TiWSi (Pnma) | r2SCAN+SOC | calculated band gap: 0.00 eV
AuPd2InSn2 (P-3m1), (11-20) surface, 4.6 Å film | r²SCAN | mean nearest-neighbor separation: 2.713 Å | film thickness (nucleus to nucleus): 3.243 Å | minimum interatomic distance: 2.684 Å
ordered Ga₀.₂₅Al₀.₇₅P₀.₅As₀.₅ (Amm2, No. 38) | GFN1-xTB (tight binding) | bulk modulus K: 67 GPa
AgInP₂Se₆ (P3̄1c, No. 163), sheet, 2 layers thick | HISS | EA: 4.25 eV
ordered InP₀.₈Sb₀.₂, (010) film, roughly 11 Å in thickness, a {110} face of the cubic parent, outermost phosphorus substituted with arsenic | GGA-PBEsol | ionization energy: 4.54 eV
Cs3CdBr5 (I4/mcm), Al substituting for Cd, 1 in 4 | HSE06+SOC | calculated maximum gap around the Fermi energy: 3.208 eV | calculated HOMO-LUMO energy gap ΔEHL: 0.733 eV | total magnetic moment per cell: 0.999 Bohr magnetons | largest atomic spin magnetic moment: 0.278 Bohr magnetons | largest orbital moment magnitude on any atom: 0.001 Bohr magnetons
TiMnCoSn (F4̄3m, No. 216) | MACE-MPA-0 (machine-learned potential) | average volume per atom: 14.4 Å³/atom
Ga₃P₂As (P3m1, No. 156), gallium-site silicon (site 4 of 6), 1 of 18 replaced | r²SCAN | substitutional energy: 1.73 eV
MnFeGa₁₂ (Amm2, No. 38), gallium-site silicon (next to 1 Fe and 10 Ga), 1 of 24 replaced | PET-MAD-S 1.6 (machine-learned potential) (remark: doubtful: the cells may differ in a second way, such as a distortion that only some of them made, so their differences needn't come from the stated change) | substitutional energy: 0.53 eV
(100)-oriented YIr₂P₂ surface (P4/nmm, No. 129), 6.1 Å slab | HSE (remark: doubtful: it includes the strain energy of another functional's geometry) | surface energy γ: 1.47 J/m2
(100)-oriented Zn₂ZrGe₂ surface (Cmcm, No. 63), 7.6 Å slab | HSE (remark: doubtful: it includes the strain energy of another functional's geometry) | surface energy γ: 1.32 J/m2
Y₄InSe₃ (I4/mmm, No. 139), neutral hydrogen interstitial, 32-atom supercell, referenced to the pure elements | MACE-MPA-0 (machine-learned potential) | formation energy: 0.05 eV
(110)-oriented Sc₅MnCu₄ surface (P4/mmm, No. 123), 6.7 Å slab | GGA-PBEsol (remark: doubtful) | net spin moment: 0.23 Bohr magnetons per atom
(010)-oriented LuH₂O₂Cl surface (P2₁/m, No. 11), 6.9 Å slab | r2SCAN+D3(BJ)+SOC | calculated band gap: 5.14 eV
KCoCl₃, (10-10) film, approximately 12 Å thick, indexed in the ordered unit cell, with Cs on the outermost K sites | HSE | net spin moment: 0.60 Bohr magnetons per atom
LaNiGa3 (I-4m2), (100) surface, 4.2 Å film | GGA-PBEsol | vacuum work function: 4.05 eV
BaMgSi (Pnma, No. 62), neutral antisite magnesium on the barium sublattice, supercell size: 24 atoms | r²SCAN | average nearest-neighbor outward relaxation at the defect site: -0.060 Å | maximum host-atom displacement: 0.229 Å
Cr2Rh3Zn (P4/mmm), (110) surface, 6.3 Å film | r²SCAN | calculated band gap: 0.00 eV
Hf5AlSn2 (C2/c), Sc substituting for Hf (15-fold site), 1 in 20 | GGA-PBEsol | substitutional energy: -0.12 eV
Pt₅Ni₄ (C2/m, No. 12) | GGA-PBEsol | lowest zone-center optical phonon frequency (negative if imaginary): 71.00 1/cm
(110)-oriented CaRhN surface (P4/mmm, No. 123), 7.5 Å slab | GGA-PBEsol | surface energy γ: 0.84 J/m2
NpIr2 (Fd-3m) | PBEsol+D3(BJ) | density of states within about 0.4 eV of the Fermi energy: 2.161 states/eV per atom | spin polarization P close to the Fermi level: 63.00 % | largest atomic spin magnetic moment: 3.280 Bohr magnetons; vs measured: ordered moment = 0.6 μB (polycrystal, for Np, 237Np Mössbauer hyperfine field)
MgCdZnTe3 (C2) | PET-OMat-S (machine-learned potential) | average volume per atom: 33.4 Å³/atom
(110)-oriented AgAl₃ surface (P4/nmm, No. 129), 6.1 Å slab | PET-MAD-S 1.6 (machine-learned potential) | surface energy γ: 1.10 J/m2
Nb₃W₅ (Im3̄m, No. 229), neutral tungsten vacancy defect (next to 8 W), supercell size: 32 atoms | r²SCAN | density of states within about 0.4 eV of the Fermi energy: 0.662 states/eV per atom
GaAl₂AsSb₂ (Cm, No. 8), neutral antisite antimony on the aluminum sublattice (next to 1 As and 3 Sb), supercell size: 36 atoms | SCAN | calculated maximum gap around the Fermi energy: 0.301 eV | calculated HOMO-LUMO energy gap ΔEHL: 0.000 eV
Hf8Au2SiGeC4 (Imm2) | r²SCAN | E_form: -0.86 eV/atom
CoAsP (P21/c) | optPBE-vdW (remark: doubtful: it includes the strain energy of another functional's geometry) | E_form: -0.38 eV/atom
Zr₃NiLiCuAl₃ (P6̄2c, No. 190) | r²SCAN | density of states within about 0.4 eV of the Fermi energy: 0.555 states/eV per atom | alloy formation enthalpy from the P6̄2m parent compounds Zr₃NiCu₂Al₃ and Zr₃NiLi₂Al₃: 8.387 meV per atom
Hf2Co2Au (P4/mbm), (100) surface, 3.5 Å film | GGA-PBEsol | net spin moment: 0.21 Bohr magnetons per atom
ordered In₀.₂₅Ga₀.₇₅As₀.₅Sb₀.₅ (Cm, No. 8) | PET-OMat-S (machine-learned potential) | bulk modulus K: 47 GPa
Be₄SeO₇ (R3, No. 146) | HSE | calculated band gap: 4.75 eV